First-principles data

Compound & Symmetry & Case & Functional & Remark & Calculated E$_{g}$^dir [eV] & experimental value \\
\hline
GeSiO$_{4}$ & Cmmm & at the lattice parameters of HfSiO$_{4}$ & GW (G0W0@PBE) & - & 2.318 & - \\
BAs & P-6m2 & - & DFT (r2SCAN) & - & 0.890 & BAs (F-43m): smallest direct gap 4.12 eV (298 K, ellipsometry) \\
cuprite (Cu$_{2}$O) & - & +1.5% uniaxial deformation along [001], cell otherwise fixed & HSEsol & - & 1.852 & unstrained Cu2O (Pn-3m): band gap 2.0 eV (0 K) \\
Ga$_{3}$InAlN$_{5}$ & Cm & - & mBJ & - & 2.909 & - \\
CdZnSSe & Cm & biaxially strained by +1.5% in the (010) plane & HSE06@PBE & - & 1.728 & Cd0.5Zn0.5S0.5Se0.5 (wurtzite, P63mc): band gap 2.45 eV (film, 300 K, optical transmission) \\
BiGaO3 & R3c & -1.5% biaxial strain in the (0001) plane & HSE06@PBE & - & 4.614 & - \\
Sn$_{5}$Pb$_{3}$O$_{8}$ & P4mm & - & rVV10 & doubtful: the gap is so narrow that the bands may be crossed or inverted & 0.977 & - \\
h-BN & P63/mmc & -1.5% uniaxial strain along [1-100] & GFN1-xTB (tight binding) & - & 3.398 & BN (hexagonal (layered), P63/mmc): smallest direct gap 6.42 eV (film, 300 K, photocurrent excitation spectroscopy) \\
Sc$_{2}$BiAlO$_{6}$ & R3 & applied [11-20]–[0001] shear of +6.75% & r2SCANh & - & 3.617 & - \\
PbNb2O6 & R3 & +1% biaxial strain in the (0001) plane & HSE06@PBE & - & 4.553 & - \\
rutile (TiO$_{2}$) & - & biaxially strained by +1.5% in the (001) plane & B3LYP & - & 3.651 & unstrained TiO2 (rutile, P42/mnm): smallest direct gap 3.2 eV \\
YNbO$_{4}$ & P2/c & biaxially strained by +2% in the (010) plane & GW (G0W0@PBE) & - & 5.396 & unstrained YNbO4 (monoclinic fergusonite, C2/c): band gap 4.55 eV (powder, UV-vis diffuse reflectance) \\
Bi$_{4}$SeTe$_{5}$ & - & nanosheet, in-plane uniaxial ε = +2.4%, ⊥ shortest lattice translation & DFT-PBE & - & 1.149 & - \\
4H-SiC & P63mc & -1.5% biaxial strain in the (0001) plane & DFT (r2SCAN) & - & 3.735 & unstrained SiC (3C, F-43m): smallest direct gap 6.0 eV (298 K) \\
W$_{2}$Te$_{3}$S & - & nanosheet & DFT-PBE & - & 1.244 & - \\
Ga$_{2}$Al$_{2}$As$_{3}$Sb & Pm & at the lattice parameters of Ga$_{2}$Al$_{2}$P$_{3}$Sb & rSCAN & - & 0.997 & - \\
ZrSiO$_{4}$ & P2/c & - & AM05 & - & 3.771 & - \\
Sn$_{2}$GeSiO$_{8}$ & Cmmm & - & GW (G0W0@PBE) & - & 3.208 & - \\
Cs$_{2}$NaInCl$_{6}$ & Fm-3m & (001) plane strained biaxially by +1.6%, remaining dimensions unchanged & optB88-vdW & - & 2.797 & unstrained Cs2NaInCl6 (Fm-3m): optical gap 4.9 eV (powder, UV-vis absorption) \\
Y$_{2}$NBr$_{3}$ & Ibam & at a pressure of 4.5 GPa & DFT-PBEsol & - & 2.907 & - \\
LuCuNI & P3m1 & - & GW (G0W0@PBE) & doubtful & 1.583 & - \\
GeSi$_{2}$O$_{6}$ & C222 & - & DFT (r2SCAN) & - & 5.114 & - \\
BaSrF4 & P4/mmm & - & DFT-PBE & - & 6.612 & - \\
Cs2TeCl3I3 & R3m & - & PBE0@PBE & - & 3.500 & - \\
Al$_{4}$Sb$_{3}$Bi & P-4m2 & at the lattice parameters of Ga$_{4}$Sb$_{3}$Bi & PBE0 & - & 2.157 & - \\
GaAlSb2 & P-4m2 & - & GW (G0W0@PBE) & - & 1.230 & - \\
ScBN2 & P3m1 & - & LAK & - & 2.752 & - \\
ZrO2 & Pca21 & - & PBE0@PBE & - & 6.755 & ZrO2 (monoclinic, P21/c): smallest direct gap 5.3 eV (electron energy loss spectroscopy) \\
PbZrO$_{3}$ & P4mm & biaxially strained by +1.5% in the (001) plane & LAK & - & 3.099 & - \\
YScO$_{3}$ & P6$_{3}$/mmc & biaxially strained by +1.5% in the (0001) plane & LAK & - & 3.711 & - \\
phenacite-type Ge$_{3}$N$_{4}$ & - & - & HSE03 & - & 3.065 & - \\
alpha-CsPbI$_{3}$ & - & - & PBE0@PBE & - & 2.461 & - \\